{"formula": "tetragonal Zn3P2S8", "sg": "#118", "xc": "PBE+D3", "calculated band-gap energy [eV]": 2.3, "measured": "band gap = 3.12 eV (optical)"}
{"formula": "orthorhombic Ta2NiS5", "sg": "#63", "xc": "HSEsol", "V/N [Å³ per atom]": 20}
{"formula": "PrFe4P12", "sg": "Im-3", "xc": "AM05", "lattice parameter a [Å]": 7.714, "measured": "a = 7.815 Å (filled skutterudite)"}
{"formula": "filled skutterudite CeFe4P12", "sg": "#204", "xc": "r²SCAN+rVV10", "spin magnetic moment of Ce [Bohr magnetons]": 0.00}
{"formula": "monoclinic YCl3", "sg": "#12", "xc": "PBE0", "calculated min. direct gap [eV]": 7.29}
{"formula": "monoclinic KClO3", "sg": "P21/m", "xc": "HSEsol", "V/N [Å³ per atom]": 17, "measured": "volume = 17.05 Å³/atom (diffraction)"}
{"formula": "monoclinic CrCl3", "sg": "#12", "xc": "PBE+D3", "remark": "D3 may have made this false", "lattice parameter a [Å]": 5.955, "cell parameter along the b axis [Å]": 10.310, "lattice parameter c [Å]": 6.084, "unit-cell angle β [deg]": 108.40, "measured": "a = 5.967, b = 10.332, c = 6.131 Å (single crystal, 293 K, single-crystal X-ray diffraction, on the paper's own axes)"}
{"formula": "K2Cd(CN)4", "sg": "Fd-3m", "xc": "PBE0", "polycrystalline shear modulus G [GPa]": 3.60, "isotropic Young's modulus [GPa]": 10.0, "ν (polycrystalline)": 0.392, "second-order elastic constant C11 [GPa]": 21.3, "second-order elastic constant C12 [GPa]": 12.5, "second-order elastic constant C13 [GPa]": 12.5}
{"formula": "δ-NaAsSe2", "xc": "LAK", "E_f [eV/atom]": -0.6}
{"formula": "cubic CuV2S4", "sg": "#227", "xc": "rVV10", "V/N [Å³ per atom]": 17}
{"formula": "monoclinic RbBa2P5O15", "sg": "#7", "xc": "revTPSS", "lattice parameter a [Å]": 8.789, "cell parameter along the b axis [Å]": 7.404, "lattice parameter c [Å]": 14.071, "unit-cell angle β [deg]": 128.72}
{"formula": "orthopyroxene MnGeO3", "xc": "PBE+D3", "remark": "D3 may have made this false", "lattice parameter a [Å]": 5.479, "cell parameter along the b axis [Å]": 19.387, "lattice parameter c [Å]": 9.261, "measured": "a = 5.477, b = 19.267, c = 9.248 Å (diffraction, on the paper's own axes)"}
{"formula": "CrSi", "sg": "P213", "xc": "GGA-PBE", "magnetization M [μ_B/atom]": 0.2}
{"formula": "triclinic TlInP2Se6", "sg": "#2", "xc": "GGA-PBE", "remark": "it relaxed far from the starting structure", "V/N [Å³ per atom]": 31, "measured": "volume = 26.06 Å³/atom (175 K, diffraction)"}
{"formula": "cubic Li2Pd3B", "sg": "#212", "xc": "r²SCANh", "V/N [Å³ per atom]": 13, "measured": "volume = 12.83 Å³/atom (diffraction)"}
{"formula": "YAlO3 perovskite", "xc": "r²SCAN0", "lattice parameter a [Å]": 5.295, "cell parameter along the b axis [Å]": 7.332, "lattice parameter c [Å]": 5.152, "measured": "a = 5.32 Å (powder XRD, on the paper's own axes)"}
{"formula": "hexagonal Ce3Al", "sg": "#194", "xc": "B3LYP", "magnetization M [μ_B/atom]": 1.0}
{"formula": "layered Cs3Sb2I9", "case": "at the r2SCAN+rVV10 geometry", "xc": "B3LYP", "calculated min. direct gap [eV]": 2.31}
{"formula": "CuP2", "sg": "P21/c", "xc": "GGA-PBEsol", "V/N [Å³ per atom]": 16, "measured": "volume = 16.14 Å³/atom (diffraction)"}
{"formula": "monoclinic Sn2P2Se6", "sg": "#14", "xc": "rev-vdW-DF2", "calculated band-gap energy [eV]": 1.1, "measured": "band gap = 1.73 eV (single crystal)"}
{"formula": "monoclinic Ba2ZnV2O8", "sg": "#14", "xc": "AM05", "V/N [Å³ per atom]": 15, "measured": "volume = 15.12 Å³/atom (diffraction)"}
{"formula": "CaB6", "sg": "Pm-3m", "xc": "rev-vdW-DF2", "second-order elastic constant C33 [GPa]": 440, "second-order elastic constant C44 [GPa]": 39.7, "second-order elastic constant C66 [GPa]": 39.7}
{"formula": "cubic perovskite CsCaCl3", "sg": "#221", "case": "at the r2SCAN+rVV10 geometry", "xc": "r²SCANh", "calculated min. direct gap [eV]": 7.17}
{"formula": "CaMg2", "sg": "P63/mmc", "xc": "GGA-PBE", "lattice parameter a [Å]": 6.248, "lattice parameter c [Å]": 10.035, "measured": "a = 6.239, c = 10.146 Å (hexagonal)"}
{"formula": "tellurobismuthite (Bi2Te3)", "xc": "GGA-PBEsol", "lattice parameter a [Å]": 4.377, "lattice parameter c [Å]": 30.418, "measured": "a = 4.38, c = 30.6 Å (tellurobismuthite, natural mineral, trace Se, X-ray powder diffraction)"}
{"formula": "cubic Ba2YbTaO6", "sg": "#225", "xc": "HSEsol", "calculated band-gap energy [eV]": 5.0}
{"formula": "wurtzite MgTe", "xc": "PBE+D3", "calculated min. direct gap [eV]": 2.57, "measured": "band gap = 3.49 eV (β, wurtzite, direct)"}
{"formula": "rhombohedral B6P", "sg": "#166", "xc": "optB88-vdW", "V/N [Å³ per atom]": 9}
{"formula": "2-MnP4", "sg": "P-1", "xc": "rev-vdW-DF2", "lattice parameter a [Å]": 5.108, "cell parameter along the b axis [Å]": 5.824, "lattice parameter c [Å]": 5.856, "angle between the b and c axes [deg]": 107.27, "unit-cell angle β [deg]": 115.92, "unit-cell parameter γ [deg]": 93.90, "measured": "a = 5.861, b = 5.104, c = 5.836 Å (diffraction, on the paper's own axes)"}
{"formula": "chalcopyrite ZnSnP2", "sg": "I-42d", "xc": "HSE06+D3", "remark": "without LO-TO splitting", "highest phonon wavenumber at q = 0 (without LO–TO splitting) [1/cm]": 379}
{"formula": "tetragonal LuNi2B2C", "sg": "#139", "xc": "HSEsol", "magnetization M [μ_B/atom]": 0.1}
{"formula": "alpha-BiFeO3", "xc": "optB88-vdW, Reuss's bound, as under hydrostatic pressure", "bulk modulus B [GPa]": 105, "measured": "bulk modulus = 100 GPa (powder, synchrotron XRD in a diamond anvil cell at room temperature)"}